Calculated properties

## zinc-blende BP, uniaxially strained by -2.4% along [001]
HSE results
computed Eg^dir: 4.076 eV
E_strain: 7.065 meV/atom
uniaxial stress (+ tensile, − compressive): -8.084 GPa
experimental value: BP (F-43m): smallest direct gap 4.25 eV (film, photo- and electroreflectance)